Calculated properties

| Formula | Symmetry | Functional | Remark | Result | lab value |
|---|---|---|---|---|---|
| Na3PuO4(OH)2 | Fdd2 | r2SCAN | - | calculated least direct gap 2.35 eV; calculated band gap with spin-orbit coupling 1.84 eV | - |
| protoamphibole F₂Mg₇O₂₂Si₈ | - | HSE06 | - | calculated least direct gap 6.91 eV; calculated band gap with spin-orbit coupling 6.91 eV | - |
| InMoO₆Sr₂ | P2₁/c | HSE06 | - | calculated least direct gap 1.66 eV | - |
| RbAl2F7 | P2/m | HSE06 | - | calculated least direct gap 9.27 eV; calculated band gap with spin-orbit coupling 9.22 eV | - |
| AlBaO₅Pa | C2/c | HSE06 | - | calculated least direct gap 5.34 eV; calculated band gap with spin-orbit coupling 5.05 eV; calculated least direct gap with spin-orbit coupling 5.07 eV | - |
| Ba₂F₈KTl | P2/m | HSE06 | - | calculated least direct gap 4.75 eV; calculated band gap with spin-orbit coupling 4.75 eV; calculated least direct gap with spin-orbit coupling 4.77 eV | - |
| Al₄MgO₇ | C2/c | HSE06 | - | calculated least direct gap 6.17 eV; calculated band gap with spin-orbit coupling 6.17 eV | - |
| C10H18N4O4S3 | P-1 | HSE06 | - | calculated least direct gap 5.04 eV; calculated band gap with spin-orbit coupling 4.99 eV | - |
| BaLaN₄Tc | P2₁/m | HSE06 | - | calculated least direct gap 2.88 eV; calculated band gap with spin-orbit coupling 2.84 eV | - |
| K₃O₆PuRb₂ | C2/m | r²SCAN+U | - | calculated least direct gap 2.52 eV; calculated band gap with spin-orbit coupling 1.98 eV | - |
| Cl₄KLiPb | P2₁/m | HSE06 | - | calculated least direct gap 5.01 eV; calculated band gap with spin-orbit coupling 4.32 eV; calculated least direct gap with spin-orbit coupling 4.39 eV | - |
| C40H32N2O2 | C2 | r²SCAN+rVV10 | - | calculated least direct gap 2.17 eV | - |
| Cl₆CoCuK₂ | P1̄ | HSE06 | - | calculated least direct gap 2.50 eV | - |
| F₉NiPb₂Rb₃ | P3̄m1 | HSE06 | - | calculated least direct gap 5.34 eV; calculated band gap with spin-orbit coupling 4.40 eV | - |
| Cs3CaNp3S8 | R-3m | HSE06 | - | calculated least direct gap 0.88 eV | - |
| C₄H₉NOS₂ | P1̄ | r²SCAN+rVV10 | - | calculated least direct gap 4.64 eV | - |
| MnO₆PoSb | Cc | HSE06 | - | calculated least direct gap 2.70 eV; calculated band gap with spin-orbit coupling 2.35 eV | - |
| M-YTaO4 | C2/c | GW (G₀W₀@r²SCAN) | - | calculated least direct gap 6.52 eV; quasiparticle weight at valence top 0.78; quasiparticle weight at conduction bottom 0.82; calculated band gap with spin-orbit coupling 6.35 eV; calculated least direct gap with spin-orbit coupling 6.50 eV | band gap 5.0 eV (transmittance) |
| BLi₂S₄Sb | Pmn2₁ | r2SCAN | - | calculated least direct gap 1.86 eV; calculated band gap with spin-orbit coupling 1.34 eV | - |
| Tl₂Mg(SO₄)₂·6H₂O | P2₁/c | r2SCAN | - | calculated least direct gap 5.19 eV; calculated band gap with spin-orbit coupling 4.85 eV | - |
| AsS₂ | C2/m | HSE06 | - | calculated least direct gap 1.97 eV; calculated band gap with spin-orbit coupling 1.64 eV | - |
| Cs₃NdPr₂Se₆ | C2/m | HSE06 | 4f levels left out | calculated least direct gap 2.93 eV | - |
| AlGdO₃ | Pm3̄m | HSE06 | - | calculated least direct gap 4.52 eV | AlGdO3 (Pnma): optical gap 7.08 eV (host exciton energy) |
| Bi₂CsKSn₂ | P3m1 | r²SCAN+rVV10 | - | calculated least direct gap 0.24 eV; calculated band gap with spin-orbit coupling 0.14 eV | - |